Simulation summary

At the r2SCAN+U level, Mn2Li2F7 (P-1) shows an atomic volume of 12.6 A^3/atom. According to r2SCAN+rVV10, Cu2SnTaTe5 (C2221) has a formation energy per atom of -0.20 eV per atom. At the r2SCAN level, FePdAu2 (P4/mmm) shows a formation energy per atom of -0.02 eV per atom. According to r2SCAN+U, FeAgRbF6 (Imm2) has a rigidity modulus of 28 GPa and a Young's modulus E of 74 GPa. According to r2SCAN+rVV10, Al2Co5Te3 (P6_3mc) has an atomic volume of 16.8 A^3/atom. At the r2SCAN+U level, Mo4Cr2O9 (P-3) shows an atomic volume of 11.2 A^3/atom. At the r2SCAN level, IrGd2O5 (P-1) shows an atomic volume of 13.9 A^3/atom. According to r2SCAN, Ag2HfTiO5 (P1) has a magnetic moment of 0.00 Bohr magnetons per atom. At the r2SCAN level, GaRh4Fe3 (P4_2/mmc) shows an atomic volume of 13.4 A^3/atom. According to r2SCAN, MoZn2SiN4 (R3m) has a magnetic moment of 0.00 Bohr magnetons per atom. According to r2SCAN+rVV10, BeScPS (P3m1) has a formation energy per atom of -1.37 eV per atom. At the r2SCAN+U+rVV10 level, LaFeSnO5 (P21) shows a formation energy per atom of -2.50 eV per atom. At the r2SCAN+rVV10 level, NbSeO4 (P2_1/c) shows a theoretical direct band gap of 0.95 eV. At the r2SCAN level, MoScN2 (C2/m) shows a maximum on-site magnetic moment of 0.79 μB, a magnetisation μ_0M of 0.00 T and an energy gain of the FM state over the most stable alternative spin configuration of -51 meV per magnetic atom. According to G0W0 from HSE06 with spin-orbit coupling, Sn2Pb2CaBa (P-3m1) (start: HSE06) has an energy margin of the topological classification (G0W0) of 0.68 eV. At the r2SCAN+rVV10 level, Au2SO3Se3 (Pmma) shows a mass density of 5.82 g cm⁻³, a formation energy with respect to competing phases of 135 meV atom⁻¹, an energy of cohesion of 3.46 eV per atom and a N(E_F) of 0.29 per eV per atom. At the r2SCAN+rVV10 level, Al3YS6 (R-3m) shows a mass density of 2.96 g cm⁻³, a formation energy with respect to competing phases of 257 meV atom⁻¹, an energy of cohesion of 4.71 eV per atom and a N(E_F) of 0.25 per eV per atom. According to a photovoltaic cell's simulation (drift-diffusion, with G0W0's gap and AMSET on r2SCAN's bands), beta-PbO (Pbcm) (light: 450, lifetime: 1, gap: G0W0, bands: semilocal) has a PCE under a 450 nm laser of 0.00 %. According to r2SCAN+U, FeCuO3 (P6_3/mmc) has a formation energy per atom of -0.99 eV per atom. At the r2SCAN level, WBaF8 (Pmma) shows a formation energy per atom of -3.29 eV per atom. At the r2SCAN+rVV10 level, HfGeF8 (C2/c) shows a mass density of 5.50 g cm⁻³, a formation energy with respect to competing phases of 46 meV atom⁻¹ and an energy of cohesion of 5.09 eV per atom. According to r2SCAN, MnBaO2 (Pna2_1) has a magnetic moment of 0.00 Bohr magnetons per atom. According to r2SCAN+U, Y2CuFeO5 (Pnma) has an atomic volume of 13.8 A^3/atom. According to r2SCAN+DMFT at 600 K with a fixed double counting, paramagnetic, Pd7Co2Te6 (C2) (double counting: fixed, bands: r2scan, kelvin: 600) has a gap in the paramagnetic DMFT spectral function of 0.0 eV, a largest long-lived local moment of the paramagnet along a single axis from dynamical mean-field theory of 0.86 μB and a maximum DMFT instantaneous local moment √⟨m_z²⟩ of 1.62 μB. At the r2SCAN+rVV10 level, SnAl2As2 (Pmn2_1) shows a mass density of 4.31 g cm⁻³, a formation energy with respect to competing phases of 80 meV atom⁻¹, an energy of cohesion of 3.82 eV per atom and a N(E_F) of 0.04 per eV per atom. At the HSE06 level, HoVO4 (P21/c) (remark: 4f levels left out) shows a theoretical VBM–CBM gap of 4.87 eV. Experiment gives HoVO4 (I41/amd) a band gap of 3.79 eV (optical absorption). At the r2SCAN level, PtFe5 (P-3m1) shows a rigidity modulus of 82 GPa and a Young's modulus E of 215 GPa. According to r2SCAN+U+rVV10, Fe3BiO6 (Pbcm) has a mass density of 7.00 g cm⁻³ and a formation energy with respect to competing phases of 20 meV atom⁻¹. At the r2SCAN level, Ni2YC2 (Pm) shows a mass density of 6.31 g cm⁻³, a formation energy with respect to competing phases of 64 meV atom⁻¹, an energy of cohesion of 6.03 eV per atom and a N(E_F) of 0.33 per eV per atom. According to r2SCAN, the (10-14) facet of MgSiN2 (magnesium silicon nitride) (R-3m) has a surface energy of 1.12 J/m^2. At the r2SCAN+rVV10 level, PdZrF8 (P42/m) shows a magnetic moment of 0.00 Bohr magnetons per atom. According to r2SCAN, InAg2Ge (Pmma) has an atomic volume of 20.4 A^3/atom.